Ti3Si4C7 (R3m) (+2% biaxial strain in the (10-10) plane, other dimensions held) was studied in r²SCAN+D3(BJ), where its calculated band gap equals 0.89 eV.
Within HSE06, ZrMo5 (Cmmm) (remark: doubtful: the k-mesh, or the interpolation on it, may be too coarse) is found to have a density of states within about 0.2 eV of the Fermi level of 0.381 states/eV per atom.
ThO2 (Fm-3m) (-1.5% uniaxial strain along [111]) was studied in PET-MAD-S 1.6+D3(BJ) (machine-learned potential), where its volume equals 14.5 Å³/atom. As measured, unstrained ThO2 (Fm-3m) has a volume of 14.57 Å³/atom (diffraction).
Cu₂NiZrO₄ (P2/m) was studied in HSE06 (remark: doubtful), where its hole mass (harmonic mean over directions) equals 1.149 m_e.
PdAg5 (Cmmm) (+2.4% biaxial strain in the (100) plane, other dimensions held) was studied in HSE06 (remark: without LO-TO splitting), where its top optical phonon equals 143 cm-1.
LaCr₂SiGeC (P4mm) was studied in LDA (remark: doubtful: it includes the strain energy of another functional's geometry), where its energy of mixing from LaCr2Si2C and LaCr2Ge2C in the P4/mmm structure equals 18.64 meV/atom.
Within PET-OMAD-S (machine-learned potential), Cd₂Zn₂SeTe₃ (R3m) is found to have a volume of 29.6 Å³/atom.
Within vdW-DF2, delafossite PdCoO₂ (+1.2% biaxial strain in the (0001) plane) is found to have a density of states within about 0.2 eV of the Fermi level of 0.247 states/eV per atom, a mean Fermi velocity of 3.659 10⁵ m/s, an energy relative to the unstrained cell of 3.211 meV/atom and a mean in-plane stress, positive in tension of 3.657 GPa.
Within PET-OMAD-S (machine-learned potential), PtSe (R3m) (+2% biaxial strain in the (0001) plane) is found to have an energy relative to the unstrained cell of 5.954 meV/atom and a mean in-plane stress, positive in tension of 2.459 GPa.
Within rMS-RPBEl, SrCaZn₄Bi₄ (C2/m) is found to have a calculated band gap of 0.00 eV.
Within PBEsol+DMFT, VS2 (R-3m) (-0.8% biaxial strain in the (0001) plane) is found to have a largest lasting moment of a d shell in the paramagnet of 0.355 μB, a largest instantaneous moment of a d shell of 1.819 μB and a mass enhancement of the quasiparticles of 1.360.
NbInO₂ (R-3m) was studied in vdW-DF-C09 (remark: without LO-TO splitting), where its top optical phonon equals 512 cm-1.
Within MACE-MPA-0 (machine-learned potential), K2TeO4 (I4/mmm) is found to have a shear modulus (Hill average) of 35.17 GPa, a Young's modulus (Hill average) of 83.19 GPa, an elastic constant C11 of 159.8 GPa, an elastic constant C12 of 19.57 GPa, an elastic constant C13 of 16.79 GPa and an elastic constant C33 of 41.76 GPa.
Within LDA, Mg5GaSn (P4/mmm) is found to have an energy of formation of -0.09 eV/atom.
AlB₄N₅ (R3m) was studied in HSE06, where its calculated smallest direct gap equals 5.507 eV and its hole mass (harmonic mean over directions) equals 0.878 m_e.
NbMo₅PtIr (Pmm2) was studied in PET-MAD-S 1.6 (machine-learned potential) (remark: without LO-TO splitting), where its top optical phonon equals 248 cm-1.